| compound | space group | system | functional | remark | calculated bandgap [eV] | observed |
|---|---|---|---|---|---|---|
| silicon(IV) chloride | I-43m | under 1 GPa pressure | GW (G0W0@HSE06) | - | 9.3 | - |
| PbHg5S6 | P3m1 | lattice parameters set to PbCd5S6 values | LDA | - | 0.0 | - |
| LiCdInSe3 | Cm | - | HSE | - | 2.0 | - |
| Hf3ZrO8 | P-4m2 | - | GW (G0W0@PBE) | - | 6.1 | - |
| FeCo4Pt | P6/mmm | - | WC | - | 0.0 | - |
| SnB2VO6 | R-3 | [0001] axis strained by -2.4%, remaining dimensions unchanged | HSE | - | 1.9 | - |
| Na2BrI | P4/mmm | - | evGW0@r2SCAN | - | 6.7 | - |
| In2Ni3As | R-3m | - | r2SCAN+rVV10 | - | 0.0 | - |
| BeSn2ZnTe4 | C2/m | -1% isotropic strain within the (001) plane | r²SCAN | - | 0.0 | - |
| AlAu3O6 | C2/m | - | HSE | - | 2.4 | - |
| Sc2Co2Al | Immm | - | OFR2 | - | 0.0 | - |
| carbon dioxide-I | - | under 1.5 GPa pressure | HSE06+D3 | - | 8.7 | - |
| C6H8N10O10 | P-1 | +0.5% isotropic strain within the (001) plane | DD-PBE0 | - | 5.1 | - |
| NbTaCo3Ir | R3m | - | r²SCAN | - | 0.0 | - |
| SrMg2Hg6 | Immm | lattice parameters set to SrMg2Zn6 values | r²SCAN | - | 0.0 | - |
| Li3MoO3H3 | R3 | - | HSE | - | 4.2 | - |
| SiGe4 | R-3m | - | GFN1-xTB (tight binding) | doubtful: the gap is so narrow that the bands may be crossed or inverted | 0.1 | Ge0.8Si0.2 (diamond, random alloy, Fd-3m): band gap 0.85 eV (300 K) |
| A-type lanthanum sesquioxide | - | +3.6% shear deformation between [0001] and [1-100] | LDA | - | 3.7 | unstrained La2O3 (P-3m1): band gap 5.7 eV |
| Sn2Ge2SeTe3 | I4/mmm | - | HSE | - | 0.0 | - |
| Au4In3Sb3 | P3m1 | -1% isotropic strain within the (0001) plane | GGA-PBEsol | - | 0.0 | - |
| Sr2CaMgCl8 | Cmmm | -1% isotropic strain within the (100) plane | r²SCAN | - | 5.5 | - |
| beta-gallium sesquiselenide | - | [010] axis strained by +1%, remaining dimensions unchanged | GGA-PBEsol | - | 1.0 | unstrained Ga2Se3 (Cc): band gap 2.28 eV (optical absorption edge) |
| Ti6AlGaN2 | Amm2 | - | GGA-PBEsol | - | 0.0 | - |
| ZrRuCoGa | F-43m | - | HSEsol | doubtful | 0.4 | - |